HfSnSeS3, 2D slab, uniaxially strained by +2% along a shortest lattice vector, transverse dimensions unchanged by DFT-PBEsol (remark: doubtful: the gap is so narrow that the bands may be crossed or inverted) => theoretical band gap 0.03 eV
La3FeAl2O9 (space group P4/mmm, #123), +2.4% (001) biaxial strain, out-of-plane dimension fixed by DFT-PBEsol (remark: doubtful) => largest spin moment on one atom 2.122 μB
copper indium oxide (space group Pna2_1, #33) by DFT-PBE => density 4.916 g/cm³, mean distance to the nearest neighbour 1.901 Å, lattice constant a 6.657 Å, lattice constant b 6.646 Å, lattice constant c 6.424 Å, shortest distance from Cu to another atom 1.840 Å
monoclinic zirconium oxide (space group P2_1/c, #14) by rigid-ion Morse (force field) => energy relative to the Pca21 structure 5.28 meV/atom
GeBi2S2Te2 (space group I-4m2), on the lattice of SnBi2S2Te2 by rSCAN => theoretical band gap 0.00 eV
L12 Pd3Au, under biaxial strain of +1% in the (110) plane by EAM (force field) => volume 15.4 Å³/atom
cerium(III) arsenate (space group I4_1/a, #88) by DFT-r2SCAN => net magnetic moment 0.17 μB/atom
TiV3O8 (space group Cmmm, #65) by DFT-PBE => formation energy -2.51 eV/atom
protoenstatite (magnesium metasilicate) by mBJ => theoretical band gap 7.25 eV; vs experiment: MgSiO3 (enstatite, Pbca): band gap 8.8 eV (300 K, normal-incidence specular reflectance)
natisite-type Li2TiGeO5, at 10 GPa by DFT-PBEsol => volume 9.8 Å³/atom
Mg2TiGeO6 (space group R3) by DFT-HSE06 => theoretical smallest direct gap 4.891 eV
AlGaN2 (space group P3m1) by PBE+D3(BJ) => theoretical smallest direct gap 1.874 eV
wurtzite cadmium(II) sulfide by mBJ => mean electron effective mass 0.25 m_e; vs experiment: electron mass 0.205 m_e (wurtzite, single crystal, exciton magneto-absorption)
HfTa3Si2Ge2 (space group Pm) by optB86b-vdW => density of states within about 0.2 eV of the Fermi level 0.572 states/eV per atom
B2NP (space group P-6m2, #187) by GFN1-xTB (tight binding) (remark: doubtful: it relaxed to a cell whose proportions differ from the given one's by over 8%) => bulk modulus 108 GPa
GaAlO3 (space group P2_1, #4) by revPBE => theoretical smallest direct gap 3.563 eV; vs experiment: GaAlO3 (alloy, R-3c): band gap 6.45 eV (film, XPS energy-loss onset)
GeBi2STe3, sheet by DFT-PBE => mean in-plane Young's modulus of the sheet 75.14 N/m
FeNi (space group Pm-3m, #221) by MEAM (force field) => volume 11.6 Å³/atom; vs experiment: FeNi (P4/mmm): volume 11.49 Å³/atom (diffraction)
cubic lead titanium oxide (space group Pm-3m, #221) by mBJ => hole mass (harmonic mean over directions) 0.518 m_e
ZrPt3Se8 (space group P2/m, #10) by LDA (VWN)+SOC => density of states within about 0.4 eV of the Fermi level 0.286 states/eV per atom
Fe8Co7Pd (space group P4/mmm) by EAM (force field) (remark: without LO-TO splitting) => highest zone-center phonon frequency 287 cm-1
RbAgCl2 (space group P-3m1, #164) by DFT-PBEsol => lowest optical phonon at the zone centre (negative if imaginary) 54.69 cm⁻¹
FeCo2Ni (space group Pmm2, #25), constrained to the FeCo2Pd lattice by LDA (VWN) => density of states within about 0.2 eV of the Fermi level 1.052 states/eV per atom, mean Fermi velocity 2.379 10⁵ m/s, spin polarisation near the Fermi level -68.38 %, largest spin moment on one atom 2.577 μB
In2GaAlN4 (space group P3m1, #156), under uniaxial strain of +2.4% in the [0001] direction by DFT-PBEsol => volume 13.3 Å³/atom